Within MS2, In2Ag2Au (#41) is found to have a volume per atom of 20.5 A^3/atom.
Hg2Cd2STe3 (#6) was studied in DFT (PBEsol), where its volume per atom equals 32.0 A^3/atom.
GeSi3 (R3m) was studied in Tersoff (force field), where its volume per atom equals 20.6 A^3/atom.
Within SevenNet-l3i5 (machine-learned potential), GaIrLi2 (#216) is found to have a volume per atom of 13.5 A^3/atom. Measurements on GaIrLi2 (Fm-3m) find a volume of 13.77 Å³/atom (diffraction).
GeTi3O8 (#149) ([0001] axis strained uniaxially by -3%) was studied in DFT (r2SCAN), where its volume per atom equals 22.8 A^3/atom.
Within DFT (r2SCAN), AgAu3Se2 (R-3m) is found to have a volume per atom of 20.5 A^3/atom.
In2AgNaS4 (#12) (P = 2 GPa) was studied in DFT (PBEsol), where its volume per atom equals 19.5 A^3/atom.
Within PET-OMat-S (machine-learned potential), ZrCaSi2 (#38) (+1% biaxial strain parallel to (001)) is found to have a volume per atom of 20.5 A^3/atom.
Within DFT (r2SCAN), TaWN2 (P4/mmm) is found to have a volume per atom of 10.5 A^3/atom.
MoWSe4 (#51) (+2% biaxial strain parallel to (100)) was studied in GFN1-xTB (tight binding), where its volume per atom equals 20.0 A^3/atom.
Within EAM (force field), Al3Cu (#139) is found to have a volume per atom of 15.6 A^3/atom.
W2ZnCdO8 (#3) (-3% biaxial strain parallel to (010)) was studied in PET-OMat-S (machine-learned potential), where its volume per atom equals 12.2 A^3/atom.
Hg2STe (#115) ([001] axis strained uniaxially by +1.5%) was studied in PBE+D4+SOC, where its volume per atom equals 30.2 A^3/atom.
Within DFT (r2SCAN), niobium dioxide (#141) is found to have a volume per atom of 11.8 A^3/atom. Experimentally, NbO2 (I41/a) has a volume of 11.59 Å³/atom (diffraction).
Within DFT (PBEsol), Ba2ZnH6 (I4/mmm) is found to have a volume per atom of 13.1 A^3/atom.
Within DFT (PBE), Fe2BiInO6 (#146) is found to have a volume per atom of 12.2 A^3/atom.
Within DFT (r2SCAN), magnesium metasilicate (#155) is found to have a volume per atom of 8.6 A^3/atom. In the lab, MgSiO3 (Pbca) shows a volume of 10.39 Å³/atom (diffraction).
Within PET-OMat-S+D3(BJ) (machine-learned potential), potassium lutetium sulfide (#166) (-3% biaxial strain parallel to (10-10)) is found to have a volume per atom of 23.0 A^3/atom. Experimentally, unstrained KLuS2 (R-3m) has a volume of 24.61 Å³/atom (301 K, diffraction).
Within PET-MAD-S 1.6 (machine-learned potential), PbHgTe2 (#123) is found to have a volume per atom of 32.0 A^3/atom.
tantalum dioxyfluoride (#123) ([110] axis strained uniaxially by -0.75%) was studied in DFT (PBEsol), where its volume per atom equals 15.1 A^3/atom.
Within MACE-MPA-0 (machine-learned potential), TaZrPb2O6 (#225) is found to have a volume per atom of 14.3 A^3/atom.
Within DFT (PBEsol), IrNi5Cu2Al8 (Cmmm) (-1.2% uniaxial strain along [100]) is found to have a volume per atom of 12.2 A^3/atom.
Within DFT (PBE), Au2RbCs (#123) is found to have a volume per atom of 39.3 A^3/atom.
Within DFT (PBEsol), In4Sb3P (#215) is found to have a volume per atom of 32.1 A^3/atom.